Computed values

crystal & space group & lab value & method & result \\
\hline
In2 O6 Sn1 Zn1 & R3 & - & Boltzmann equation in r²SCAN & ratio of coherence conductivity κ$_{c}$ to total lattice thermal conductivity κ$_{L}$ at room temperature (BTE with the r2SCAN functional) 4.28 %; max-to-min anisotropy ratio of the phonon thermal conductivity at room temperature from r²SCAN BTE calculations 1.05; lattice thermal conductivity along the least conductive direction at room temperature (BTE, r2SCAN) 6.77 W m-1 K-1; mean fractional phonon linewidth at room temperature from r²SCAN Boltzmann transport calculations 2.08 %; average lattice thermal conductivity at room temperature from the Boltzmann transport equation with r2SCAN 6.99 W m-1 K-1; r²SCAN κ$_{l}$,avg at room temperature and grain size d = 20 nm 2.62 W m-1 K-1 \\
Y4Ga2O9 & P21/c & - & Boltzmann equation in r²SCAN & ratio of coherence conductivity κ$_{c}$ to total lattice thermal conductivity κ$_{L}$ at room temperature (BTE with the r2SCAN functional) 32.04 %; mean fractional phonon linewidth at room temperature from r²SCAN Boltzmann transport calculations 3.76 % \\
B2 Ca2 O5 & P2$_{1}$/c & - & Boltzmann equation in r²SCAN & ratio of coherence conductivity κ$_{c}$ to total lattice thermal conductivity κ$_{L}$ at room temperature (BTE with the r2SCAN functional) 14.85 %; max-to-min anisotropy ratio of the phonon thermal conductivity at room temperature from r²SCAN BTE calculations 1.41; lowest directional κ$_{L}$ at room temperature (r2SCAN) 3.21 W m-1 K-1; mean fractional phonon linewidth at room temperature from r²SCAN Boltzmann transport calculations 2.16 %; average lattice thermal conductivity at room temperature from the Boltzmann transport equation with r2SCAN 3.74 W m-1 K-1 \\
B1 Cs1 Li2 S3 & Pnma & - & Boltzmann equation in r²SCAN & ratio of coherence conductivity κ$_{c}$ to total lattice thermal conductivity κ$_{L}$ at room temperature (BTE with the r2SCAN functional) 35.63 %; max-to-min anisotropy ratio of the phonon thermal conductivity at room temperature from r²SCAN BTE calculations 1.23; lattice thermal conductivity along the least conductive direction at room temperature (BTE, r2SCAN) 0.55 W m-1 K-1; mean fractional phonon linewidth at room temperature from r²SCAN Boltzmann transport calculations 5.99 %; directionally averaged lattice contribution to the thermal conductivity at room temperature (DFT, r2SCAN) 0.604 W m-1 K-1 \\
Ba3Zn2P4 & C2/m & - & Boltzmann equation in r²SCAN & ratio of coherence conductivity κ$_{c}$ to total lattice thermal conductivity κ$_{L}$ at room temperature (BTE with the r2SCAN functional) 5.41 %; mean fractional phonon linewidth ⟨Γ/ω⟩ at room temperature from r²SCAN 2.8 % \\
ordered Hg$_{0.5}$Cd$_{0.5}$Te & R3m & - & Boltzmann equation in r²SCAN+rVV10 & ratio of coherence conductivity κ$_{c}$ to total lattice thermal conductivity κ$_{L}$ at room temperature (BTE with the r2SCAN functional) 6.77 %; max-to-min anisotropy ratio of the phonon thermal conductivity at room temperature from r²SCAN BTE calculations 1.29; lattice thermal conductivity along the least conductive direction at room temperature (BTE, r2SCAN) 0.91 W m-1 K-1; mean fractional phonon linewidth at room temperature from r²SCAN Boltzmann transport calculations 5.70 %; average lattice thermal conductivity at room temperature (r2SCAN+rVV10) 1.09 W m-1 K-1 \\
TlInS$_{2}$-III & - & - & Boltzmann equation in r²SCAN+rVV10 & ratio of coherence conductivity κ$_{c}$ to total lattice thermal conductivity κ$_{L}$ at room temperature (BTE with the r2SCAN functional) 9.00 %; max-to-min anisotropy ratio of the phonon thermal conductivity at room temperature from r²SCAN BTE calculations 1.41; lattice thermal conductivity along the least conductive direction at room temperature (BTE, r2SCAN) 1.30 W m-1 K-1; mean fractional phonon linewidth at room temperature from r²SCAN Boltzmann transport calculations 5.20 %; average lattice thermal conductivity at room temperature from the Boltzmann transport equation with r2SCAN 1.65 W m-1 K-1 \\
Al2 Be1 O4 & Pnma & thermal conductivity 23 W/(m K) (single crystal, undoped) & Boltzmann equation in r²SCAN & ratio of coherence conductivity κ$_{c}$ to total lattice thermal conductivity κ$_{L}$ at room temperature (BTE with the r2SCAN functional) 2.65 %; max-to-min anisotropy ratio of the phonon thermal conductivity at room temperature from r²SCAN BTE calculations 1.70; lattice thermal conductivity along the least conductive direction at room temperature (BTE, r2SCAN) 20.23 W m-1 K-1; mean fractional phonon linewidth ⟨Γ/ω⟩ at room temperature from r²SCAN 0.6 %; directionally averaged lattice contribution to the thermal conductivity at room temperature (DFT, r2SCAN) 28.4 W m-1 K-1 \\
T2-MgAl$_{2}$C$_{2}$ & P$\bar{3}$m1 & - & Boltzmann equation in r²SCAN+rVV10 & ratio of coherence conductivity κ$_{c}$ to total lattice thermal conductivity κ$_{L}$ at room temperature (BTE with the r2SCAN functional) 1.98 %; max-to-min anisotropy ratio of the phonon thermal conductivity at room temperature from r²SCAN BTE calculations 1.50; lattice thermal conductivity along the least conductive direction at room temperature (BTE, r2SCAN) 15.09 W m-1 K-1; mean fractional phonon linewidth at room temperature from r²SCAN Boltzmann transport calculations 1.42 %; average lattice thermal conductivity at room temperature (r2SCAN+rVV10) 20.16 W m-1 K-1 \\
Mg2In2Se5 & P-3m1 & - & Boltzmann equation in r²SCAN+rVV10 & ratio of coherence conductivity κ$_{c}$ to total lattice thermal conductivity κ$_{L}$ at room temperature (BTE with the r2SCAN functional) 4.00 %; lattice thermal conductivity along the least conductive direction at room temperature (BTE, r2SCAN) 0.93 W m-1 K-1; mean fractional phonon linewidth at room temperature from r²SCAN Boltzmann transport calculations 3.50 % \\
In2Ge2O7 & Fd-3m & - & Boltzmann equation in r²SCAN & ratio of coherence conductivity κ$_{c}$ to total lattice thermal conductivity κ$_{L}$ at room temperature (BTE with the r2SCAN functional) 35.00 %; max-to-min anisotropy ratio of the phonon thermal conductivity at room temperature from r²SCAN BTE calculations 1.00; lattice thermal conductivity along the least conductive direction at room temperature (BTE, r2SCAN) 2.62 W m-1 K-1; mean fractional phonon linewidth ⟨Γ/ω⟩ at room temperature from r²SCAN 5.4 %; directionally averaged lattice contribution to the thermal conductivity at room temperature (DFT, r2SCAN) 2.62 W m-1 K-1 \\
O6 Pt3 Sr1 & Cmmm & - & Boltzmann equation in r²SCAN & ratio of coherence conductivity κ$_{c}$ to total lattice thermal conductivity κ$_{L}$ at room temperature (BTE with the r2SCAN functional) 0.34 %; max-to-min anisotropy ratio of the phonon thermal conductivity at room temperature from r²SCAN BTE calculations 1.29; lattice thermal conductivity along the least conductive direction at room temperature (BTE, r2SCAN) 33.95 W m-1 K-1; mean fractional phonon linewidth at room temperature from r²SCAN Boltzmann transport calculations 0.49 %; directionally averaged lattice contribution to the thermal conductivity at room temperature (DFT, r2SCAN) 38.5 W m-1 K-1 \\
Ca1 O1 S1 Zn1 & P6$_{3}$mc & - & Boltzmann equation in r²SCAN & ratio of coherence conductivity κ$_{c}$ to total lattice thermal conductivity κ$_{L}$ at room temperature (BTE with the r2SCAN functional) 1.62 %; max-to-min anisotropy ratio of the phonon thermal conductivity at room temperature from r²SCAN BTE calculations 1.27; lattice thermal conductivity along the least conductive direction at room temperature (BTE, r2SCAN) 6.00 W m-1 K-1; mean fractional phonon linewidth at room temperature from r²SCAN Boltzmann transport calculations 1.71 %; average lattice thermal conductivity at room temperature from the Boltzmann transport equation with r2SCAN 7.09 W m-1 K-1; r²SCAN κ$_{l}$,avg at room temperature and grain size d = 20 nm 3.19 W m-1 K-1 \\
TaI4 & C2/m & - & Boltzmann equation in r²SCAN+rVV10 & ratio of coherence conductivity κ$_{c}$ to total lattice thermal conductivity κ$_{L}$ at room temperature (BTE with the r2SCAN functional) 4.80 %; max-to-min anisotropy ratio of the phonon thermal conductivity at room temperature from r²SCAN BTE calculations 6.51; lattice thermal conductivity along the least conductive direction at room temperature (BTE, r2SCAN) 0.52 W m-1 K-1; mean fractional phonon linewidth at room temperature from r²SCAN Boltzmann transport calculations 1.77 %; average lattice thermal conductivity at room temperature from the Boltzmann transport equation with r2SCAN 1.52 W m-1 K-1 \\
C3 N6 Sc2 & R$\bar{3}$c & - & Boltzmann equation in r²SCAN & ratio of coherence conductivity κ$_{c}$ to total lattice thermal conductivity κ$_{L}$ at room temperature (BTE with the r2SCAN functional) 9.97 %; max-to-min anisotropy ratio of the phonon thermal conductivity at room temperature from r²SCAN BTE calculations 1.56; lattice thermal conductivity along the least conductive direction at room temperature (BTE, r2SCAN) 4.11 W m-1 K-1; mean fractional phonon linewidth at room temperature from r²SCAN Boltzmann transport calculations 2.20 %; directionally averaged lattice contribution to the thermal conductivity at room temperature (DFT, r2SCAN) 4.89 W m-1 K-1 \\
K2NiF4-type Sr$_{2}$TiO$_{4}$ & - & Sr2TiO4 (I4/mmm): thermal conductivity 2.9 W/(m K) (film, 200 nm, along c, 295 K, time-domain thermoreflectance) & Boltzmann equation in r²SCAN & ratio of coherence conductivity κ$_{c}$ to total lattice thermal conductivity κ$_{L}$ at room temperature (BTE with the r2SCAN functional) 8.27 %; ratio of the largest to the smallest principal lattice thermal conductivity at room temperature calculated with r2SCAN 1.31; lowest directional κ$_{L}$ at room temperature (r2SCAN) 4.99 W m-1 K-1; mean fractional phonon linewidth ⟨Γ/ω⟩ at room temperature from r²SCAN 3.6 %; average lattice thermal conductivity at room temperature from the Boltzmann transport equation with r2SCAN 6.03 W m-1 K-1 \\
Ge1 Sn1 Te3 & P$\bar{3}$1m & - & Boltzmann equation in r²SCAN+rVV10 & ratio of coherence conductivity κ$_{c}$ to total lattice thermal conductivity κ$_{L}$ at room temperature (BTE with the r2SCAN functional) 5.87 %; mean fractional phonon linewidth at room temperature from r²SCAN Boltzmann transport calculations 1.68 % \\
Ge1 Te1 Tm2 & R$\bar{3}$m & - & Boltzmann equation in r²SCAN+rVV10 & ratio of coherence conductivity κ$_{c}$ to total lattice thermal conductivity κ$_{L}$ at room temperature (BTE with the r2SCAN functional) 0.00 %; mode-averaged phonon linewidth normalized by frequency at room temperature in r2SCAN with van der Waals corrections 0.5 % \\
Hf3 O12 Sc4 & P$\bar{1}$ & - & Boltzmann equation in r²SCAN & ratio of coherence conductivity κ$_{c}$ to total lattice thermal conductivity κ$_{L}$ at room temperature (BTE with the r2SCAN functional) 26.53 %; max-to-min anisotropy ratio of the phonon thermal conductivity at room temperature from r²SCAN BTE calculations 1.36; lattice thermal conductivity along the least conductive direction at room temperature (BTE, r2SCAN) 2.46 W m-1 K-1; mean fractional phonon linewidth at room temperature from r²SCAN Boltzmann transport calculations 3.23 %; directionally averaged lattice contribution to the thermal conductivity at room temperature (DFT, r2SCAN) 2.87 W m-1 K-1 \\
Hg1 Mg2 Se4 Zn1 & I$\bar{4}$2m & - & Boltzmann equation in r²SCAN & ratio of coherence conductivity κ$_{c}$ to total lattice thermal conductivity κ$_{L}$ at room temperature (BTE with the r2SCAN functional) 3.66 %; max-to-min anisotropy ratio of the phonon thermal conductivity at room temperature from r²SCAN BTE calculations 1.23; lattice thermal conductivity along the least conductive direction at room temperature (BTE, r2SCAN) 2.22 W m-1 K-1; mean fractional phonon linewidth at room temperature from r²SCAN Boltzmann transport calculations 1.92 %; directionally averaged lattice contribution to the thermal conductivity at room temperature (DFT, r2SCAN) 2.56 W m-1 K-1 \\
Ba3 In2 O6 & I4/mmm & - & Boltzmann equation in r²SCAN & ratio of coherence conductivity κ$_{c}$ to total lattice thermal conductivity κ$_{L}$ at room temperature (BTE with the r2SCAN functional) 15.31 %; max-to-min anisotropy ratio of the phonon thermal conductivity at room temperature from r²SCAN BTE calculations 1.38; lattice thermal conductivity along the least conductive direction at room temperature (BTE, r2SCAN) 1.89 W m-1 K-1; mean fractional phonon linewidth at room temperature from r²SCAN Boltzmann transport calculations 5.58 %; average lattice thermal conductivity at room temperature from the Boltzmann transport equation with r2SCAN 2.37 W m-1 K-1 \\
ordered Mg$_{0.8}$Zn$_{0.2}$Se & R3m & - & Boltzmann equation in r²SCAN & ratio of coherence conductivity κ$_{c}$ to total lattice thermal conductivity κ$_{L}$ at room temperature (BTE with the r2SCAN functional) 0.92 %; max-to-min anisotropy ratio of the phonon thermal conductivity at room temperature from r²SCAN BTE calculations 1.41; lattice thermal conductivity along the least conductive direction at room temperature (BTE, r2SCAN) 11.01 W m-1 K-1; mean fractional phonon linewidth at room temperature from r²SCAN Boltzmann transport calculations 0.81 %; average lattice thermal conductivity at room temperature from the Boltzmann transport equation with r2SCAN 14.02 W m-1 K-1 \\
Al2 S4 Sr1 & Cccm & - & Boltzmann equation in r²SCAN & ratio of coherence conductivity κ$_{c}$ to total lattice thermal conductivity κ$_{L}$ at room temperature (BTE with the r2SCAN functional) 4.00 %; max-to-min anisotropy ratio of the phonon thermal conductivity at room temperature from r²SCAN BTE calculations 3.62; lattice thermal conductivity along the least conductive direction at room temperature (BTE, r2SCAN) 2.29 W m-1 K-1; mean fractional phonon linewidth at room temperature from r²SCAN Boltzmann transport calculations 1.50 %; average lattice thermal conductivity at room temperature from the Boltzmann transport equation with r2SCAN 4.32 W m-1 K-1; r²SCAN κ$_{l}$,avg at room temperature and grain size d = 20 nm 2.24 W m-1 K-1 \\
La2 S2 Te1 & P$\bar{3}$m1 & - & Boltzmann equation in r²SCAN+rVV10 & ratio of coherence conductivity κ$_{c}$ to total lattice thermal conductivity κ$_{L}$ at room temperature (BTE with the r2SCAN functional) 1.00 %; max-to-min anisotropy ratio of the phonon thermal conductivity at room temperature from r²SCAN BTE calculations 1.17; lattice thermal conductivity along the least conductive direction at room temperature (BTE, r2SCAN) 4.65 W m-1 K-1; mean fractional phonon linewidth at room temperature from r²SCAN Boltzmann transport calculations 1.30 %; average lattice thermal conductivity at room temperature (r2SCAN+rVV10) 4.91 W m-1 K-1 \\
Ge1 In1 Se3 & P$\bar{3}$1m & - & Boltzmann equation in r²SCAN+rVV10 & ratio of coherence conductivity κ$_{c}$ to total lattice thermal conductivity κ$_{L}$ at room temperature (BTE with the r2SCAN functional) 3.68 %; max-to-min anisotropy ratio of the phonon thermal conductivity at room temperature from r²SCAN BTE calculations 3.52; lattice thermal conductivity along the least conductive direction at room temperature (BTE, r2SCAN) 1.29 W m-1 K-1; mean fractional phonon linewidth at room temperature from r²SCAN Boltzmann transport calculations 1.91 %; average lattice thermal conductivity at room temperature from the Boltzmann transport equation with r2SCAN 3.45 W m-1 K-1; direction-averaged lattice thermal conductivity κ$_{L}$ for 20 nm grains at room temperature from dispersion-corrected r2SCAN 1.226 W m-1 K-1 \\
chalcopyrite LiGaTe$_{2}$ & - & - & Boltzmann equation in r²SCAN & ratio of coherence conductivity κ$_{c}$ to total lattice thermal conductivity κ$_{L}$ at room temperature (BTE with the r2SCAN functional) 1.30 %; max-to-min anisotropy ratio of the phonon thermal conductivity at room temperature from r²SCAN BTE calculations 1.41; lattice thermal conductivity along the least conductive direction at room temperature (BTE, r2SCAN) 5.75 W m-1 K-1; mean fractional phonon linewidth at room temperature from r²SCAN Boltzmann transport calculations 1.07 %; directionally averaged lattice contribution to the thermal conductivity at room temperature (DFT, r2SCAN) 6.54 W m-1 K-1 \\
Ca3 Ir1 O6 & R$\bar{3}$ & - & Boltzmann equation in r²SCAN & ratio of coherence conductivity κ$_{c}$ to total lattice thermal conductivity κ$_{L}$ at room temperature (BTE with the r2SCAN functional) 5.00 %; mean fractional phonon linewidth ⟨Γ/ω⟩ at room temperature from r²SCAN 1.5 % \\
Ba2Zn2Sb2O & P63/mmc & - & Boltzmann equation in r²SCAN & ratio of coherence conductivity κ$_{c}$ to total lattice thermal conductivity κ$_{L}$ at room temperature (BTE with the r2SCAN functional) 4.59 %; ratio of the largest to the smallest principal lattice thermal conductivity at room temperature calculated with r2SCAN 1.37; lowest directional κ$_{L}$ at room temperature (r2SCAN) 2.32 W m-1 K-1; mean fractional phonon linewidth ⟨Γ/ω⟩ at room temperature from r²SCAN 1.7 %; average lattice thermal conductivity at room temperature from the Boltzmann transport equation with r2SCAN 2.90 W m-1 K-1 \\
Ga4 O11 Sc4 & P1 & - & Boltzmann equation in r²SCAN & ratio of coherence conductivity κ$_{c}$ to total lattice thermal conductivity κ$_{L}$ at room temperature (BTE with the r2SCAN functional) 32.43 %; max-to-min anisotropy ratio of the phonon thermal conductivity at room temperature from r²SCAN BTE calculations 1.22; lattice thermal conductivity along the least conductive direction at room temperature (BTE, r2SCAN) 2.54 W m-1 K-1; mean fractional phonon linewidth at room temperature from r²SCAN Boltzmann transport calculations 4.04 %; average lattice thermal conductivity at room temperature from the Boltzmann transport equation with r2SCAN 2.85 W m-1 K-1 \\
O4 Pt1 V1 & I4$_{1}$md & - & Boltzmann equation in r²SCAN & ratio of coherence conductivity κ$_{c}$ to total lattice thermal conductivity κ$_{L}$ at room temperature (BTE with the r2SCAN functional) 1.95 %; mean fractional phonon linewidth at room temperature from r²SCAN Boltzmann transport calculations 1.06 % \\
As1 Cd2 P3 Sn2 & C2 & - & Boltzmann equation in r²SCAN+rVV10 & ratio of coherence conductivity κ$_{c}$ to total lattice thermal conductivity κ$_{L}$ at room temperature (BTE with the r2SCAN functional) 0.44 %; max-to-min anisotropy ratio of the phonon thermal conductivity at room temperature from r²SCAN BTE calculations 1.15; lattice thermal conductivity along the least conductive direction at room temperature (BTE, r2SCAN) 11.12 W m-1 K-1; mean fractional phonon linewidth at room temperature from r²SCAN Boltzmann transport calculations 0.87 %; average lattice thermal conductivity at room temperature from the Boltzmann transport equation with r2SCAN 12.02 W m-1 K-1 \\
orthorhombic InVO$_{4}$ & - & - & Boltzmann equation in r²SCAN & ratio of coherence conductivity κ$_{c}$ to total lattice thermal conductivity κ$_{L}$ at room temperature (BTE with the r2SCAN functional) 1.80 %; ratio of the largest to the smallest principal lattice thermal conductivity at room temperature calculated with r2SCAN 1.61; lowest directional κ$_{L}$ at room temperature (r2SCAN) 9.25 W m-1 K-1; mean fractional phonon linewidth ⟨Γ/ω⟩ at room temperature from r²SCAN 1.5 %; average lattice thermal conductivity at room temperature from the Boltzmann transport equation with r2SCAN 11.85 W m-1 K-1 \\